Benchmark for RbGdSe2 (R-3m)

### Lattice constant c
| source | value | notes |
|---|---|---|
| DFT (PBEsol) | 23.55 Å | calculated |
| measured | 23.689 Å | 153 K, X-ray diffraction |

### Volume
| source | value | notes |
|---|---|---|
| MACE-MPA-0 (machine-learned potential) | 32.12 Å³/atom | calculated |
| DFT (PBE) | 31.89 Å³/atom | calculated |
| PET-OMat-S (machine-learned potential) | 31.93 Å³/atom | calculated |
| r2SCAN meta-GGA | 31.38 Å³/atom | calculated |
| r2SCAN+rVV10 | 30.76 Å³/atom | calculated |
| DFT (PBEsol) | 30.21 Å³/atom | calculated |
| HISS | 31.28 Å³/atom | calculated |
| measured | 30.84 Å³/atom | 153 K, diffraction |

### Lattice constant a
| source | value | notes |
|---|---|---|
| DFT (PBEsol) | 4.216 Å | calculated |
| measured | 4.247 Å | 153 K, diffraction |